Computed values

Compound, Symmetry, Case, Theory, Remark, Result, measured
Ga2NAs, R3m, "neutral Ga-on-As antisite, 28-atom cell", LAK, -, N(E) within ~0.4 eV of E_F 0.151 states/eV per atom, -
monoclinic Y₅ScPt₆, C2/m, "neutral vacancy on the Pt sublattice (V_Pt) (next to 6 Pt, 1 Sc and 7 Y), 24-atom simulation cell", r²SCAN, -, N(E) within ~0.4 eV of E_F 0.550 states/eV per atom, -
tetragonal MgMo₂Rh₃, P4/mmm, -, GGA-PBEsol, -, N(E) within ~0.4 eV of E_F 0.652 states/eV per atom, -
trigonal TiNi₃Zn₂, P3̄m1, "Co substituting for Ni (Co_Ni) (next to 1 Ti and 7 Zn), 4.17% Co substitution", MN15-L, -, N(E) within ~0.4 eV of E_F 0.644 states/eV per atom, -
MgSc3Pt2, Pmc21, "Zr substituting for Sc (site 1 of 3), 1 in 12", r²SCAN, -, N(E) within ~0.4 eV of E_F 0.761 states/eV per atom, -
AuAsTe, Pnma, "neutral As interstitial, 24-atom cell", revTPSS, -, N(E) within ~0.4 eV of E_F 0.316 states/eV per atom, -
trigonal Ge₂Si₅C, P3m1, "neutral Ge-on-Si antisite (Ge_Si) (site 2 of 5), 32-atom simulation cell", GGA-PBEsol, -, N(E) within ~0.4 eV of E_F 0.102 states/eV per atom, -
rhombohedral Co₃AsO₈, R3̄m, "neutral vacancy on the As sublattice (V_As), 48-atom simulation cell", GGA-PBEsol, -, N(E) within ~0.4 eV of E_F 0.655 states/eV per atom; spin polarisation near the Fermi level -58.95 %; net spin magnetization integrated over the cell 12.96 μB; largest atomic spin magnetic moment 0.796 μB, -
NbSe₅, -, "I substituting for Se (I_Se) (next to 1 Nb and 2 Se) in a sheet, 1 in every 30 substituted", r²SCAN, -, N(E) within ~0.4 eV of E_F 0.205 states/eV per atom, -
CoPt3, Pm-3m, -, rVV10, -, N(E) within ~0.4 eV of E_F 1.304 states/eV per atom; spin polarisation near the Fermi level -40.99 %; largest atomic spin magnetic moment 1.877 μB, "ordered moment = 1.64 μB (for Co, polarized neutron diffraction)"
Nb3WAl2C2, P3m1, "B substituting for C (next to 6 Nb), 1 in 8", GGA-PBEsol, -, N(E) within ~0.4 eV of E_F 0.372 states/eV per atom, -
Cu4Zn3, I4/mmm, "Ga substituting for Zn (next to 6 Cu and 8 Zn), 1 in 15", HISS, -, N(E) within ~0.4 eV of E_F 0.190 states/eV per atom, -
orthorhombic HfTa₂C₂, Immm, -, TASK, -, N(E) within ~0.4 eV of E_F 0.272 states/eV per atom, -
hexagonal Sc₂PdGa₃, P6₃/mmc, "neutral vacancy on the Ga sublattice (V_Ga), 36-atom simulation cell", r2SCAN+D3(BJ)-ATM, -, N(E) within ~0.4 eV of E_F 0.724 states/eV per atom, -
orthorhombic Mg₂LaPt, Cmcm, -, HSE, -, N(E) within ~0.4 eV of E_F 0.456 states/eV per atom, -
monoclinic Au₈Al, C2/m, "neutral interstitial C (Cᵢ), 27-atom simulation cell", GGA-PBEsol, -, N(E) within ~0.4 eV of E_F 0.314 states/eV per atom, -
tetragonal YScPt₂, P4/mmm, -, r²SCAN, -, N(E) within ~0.4 eV of E_F 0.534 states/eV per atom, -
trigonal AgZnGa, P3m1, -, GGA-PBEsol, doubtful, N(E) within ~0.4 eV of E_F 0.333 states/eV per atom, -
tetragonal CaIr₂Sn₂, P4/nmm, -, optB86b-vdW, -, N(E) within ~0.4 eV of E_F 0.477 states/eV per atom, -
rhombohedral tantalum disulfide, R3̄m, -, HISS, -, N(E) within ~0.4 eV of E_F 0.382 states/eV per atom, -
hexagonal Sr₂Au₃Ga₆, P6̄2m, -, GGA-PBEsol, -, N(E) within ~0.4 eV of E_F 0.396 states/eV per atom, -
monoclinic CuIrRu₈Ni₆, C2/m, -, HSE12, -, N(E) within ~0.4 eV of E_F 0.708 states/eV per atom; ΔE_mix vs. P2/m CuRu₄Ni₃ and P2/m IrRu₄Ni₃ 4.690 meV atom⁻¹, -
orthorhombic TaPd₂, Immm, "Au substituting for Pd (Au_Pd), 1 in every 18 substituted", OFR2, -, N(E) within ~0.4 eV of E_F 0.577 states/eV per atom, -
rhombohedral Mg₂Ni₃As, R3̄m, "neutral vacancy on the Ni sublattice (V_Ni), 24-atom simulation cell", HSE, -, N(E) within ~0.4 eV of E_F 0.349 states/eV per atom, -